Simulation summary

When YOs₂GeAs (space group I4mm) is calculated with HSE03, the density of states within about 0.2 eV of the Fermi energy is 0.308 states/eV per atom, the VRH shear modulus G is 91.10 GPa, the E_VRH is 232.2 GPa, the second-order elastic constant C11 is 312.1 GPa, the second-order elastic constant C12 is 114.9 GPa and the second-order elastic constant C13 is 104.3 GPa.
We ran PET-OMat-S (machine-learned potential) on La₃AuS₆ (space group P1̄) (-3.6% biaxial strain in the (001) plane) and found that its softest optical mode frequency at q = 0 (negative if unstable) is 45.15 cm⁻¹.
When Pd2Ni (space group I4/mmm) is calculated with DFT (r2SCAN), the lattice constant a is 2.743 Å, the c-axis length is 10.86 Å, the volumetric mass density is 11.03 g cm⁻³, the mean distance to the closest neighbouring atom is 2.577 Å, the d_min(Pd–first shell) is 2.577 Å and the largest Pd–ligand distance in the first coordination shell is 2.814 Å.
When MoTa₃ (space group Immm) (at 8 GPa) is calculated with hybrid DFT (HSE06), the density of states within about 0.2 eV of the Fermi energy is 0.715 states/eV per atom and the average vF is 5.513 10⁵ m/s.
When CaCu2Ga3 (space group P6/mmm) is calculated with PET-OMAD-S (machine-learned potential), the VRH shear modulus G is 45.15 GPa, the E_VRH is 112.8 GPa, the second-order elastic constant C11 is 123.6 GPa, the second-order elastic constant C12 is 38.66 GPa, the second-order elastic constant C13 is 47.27 GPa and the second-order elastic constant C33 is 171.5 GPa.
We ran hybrid DFT (HSE06) on IrPb (space group P6₃/mmc) and found that its density of states within about 0.4 eV of the Fermi energy is 0.357 states/eV per atom.
We ran HLE16 on RbAgSe (space group P6₃/mmc) and found that its me* is 0.22 m0.
We ran DFT (PBEsol) on CuSnBi (space group F-43m) (at 4.5 GPa) (remark: without LO-TO splitting) and found that its highest-frequency Γ mode without LO–TO splitting is 130 cm⁻¹.
We ran DFT (r2SCAN) on Zr2SiGeO8 (space group I-4m2) and found that its bulk modulus B0 is 219 GPa.
When SrMgO₂ (space group P4/nmm) is calculated with DFT (r2SCAN), the softest optical mode frequency at q = 0 (negative if unstable) is 82.23 cm⁻¹, the orientationally averaged electronic relative permittivity εr,∞ is 3.360, the directionally averaged long-wavelength refractive index is 1.833 and the Δn (ne − no) is 0.058.
We ran DFT (r2SCAN) on CaSnO3 (space group Cmcm) (-2% uniaxial strain along [100]) and found that its elastic strain energy is 5.433 meV per atom and its uniaxial stress (tension positive) is -7.219 GPa.
We ran hybrid DFT (HSE06) on Co₄Ga₃Ge (space group P4/mmm) and found that its density of states within about 0.2 eV of the Fermi energy is 0.317 states/eV per atom, its near-EF spin polarization is -16.57 % and its maximum site-projected spin moment is 1.075 μB.
We ran hybrid DFT (HSE06) on Be4Te3Se (space group Amm2) (+1% biaxial strain in the (010) plane) and found that its lattice constant a is 3.951 Å, its unit cell dimension b is 9.509 Å, its c-axis length is 9.478 Å, its volumetric mass density is 4.643 g cm⁻³, its mean distance to the closest neighbouring atom is 2.350 Å and its d_min(Be–first shell) is 2.290 Å.
We ran hybrid DFT (HSE06) on ordered Hf₀.₂₅Zr₀.₇₅N (space group Pmmm) and found that its density of states within about 0.2 eV of the Fermi energy is 0.275 states/eV per atom.
When La₂Cu₃Ge (space group Pmm2) is calculated with OFR2, the density of states within about 0.2 eV of the Fermi energy is 0.583 states/eV per atom.
When Hg₄SSeTe₂ (space group R3m) is calculated with DFT (PBEsol), the formation energy from the elements is -0.12 eV atom⁻¹.
We ran hybrid DFT (HSE06) on YMn₂Pb₂ (space group I4/mmm) (remark: not the ground state; without LO-TO splitting) and found that its highest-frequency Γ mode without LO–TO splitting is 186 cm⁻¹.
When ZrNi₂Si₂ (space group I4/mmm) (-1.2% biaxial strain in the (001) plane) is calculated with r²SCAN+SOC, the density of states within about 0.2 eV of the Fermi energy is 0.591 states/eV per atom, the elastic strain energy is 3.090 meV per atom and the average in-plane stress (tensile positive) is -3.159 GPa.
We ran DFT (r2SCAN) on ScGa₃Al₄N₈ (space group P3m1) and found that its me* is 1.04 m0.
When K₂Li₂SnSe₄ (space group C2/m) is calculated with SOGGA, the theoretical energy band gap is 0.36 eV.
When SrSbH (space group R3m) is calculated with PET-OMat-S (machine-learned potential), the volume is 26.8 Å³/atom.
We ran r²SCAN+rVV10 on ferroelectric lithium metaniobate (space group R3c) (-0.5% biaxial strain in the (0001) plane) and found that its volume is 10.4 Å³/atom. In the lab, unstrained LiNbO3 (R3c) shows a volume of 10.62 Å³/atom (300 K, diffraction).
We ran DFT (r2SCAN) on ordered Mg₀.₄Zn₀.₆O (space group I4̄m2) (-2% biaxial strain in the (001) plane) and found that its orientation-averaged phonon thermal conductivity at 300 K is 30.09 W/(m·K), its lattice thermal conductivity perpendicular to the c axis at 300 K is 35.55 W/(m·K) and its directionally averaged lattice thermal conductivity at 300 K without isotope scattering is 32.43 W/(m·K).
We ran DFT (r2SCAN) on LiInS2 (space group R-3m) (remark: doubtful) and found that its orientationally averaged effective hole mass (harmonic average) is 0.722 m0.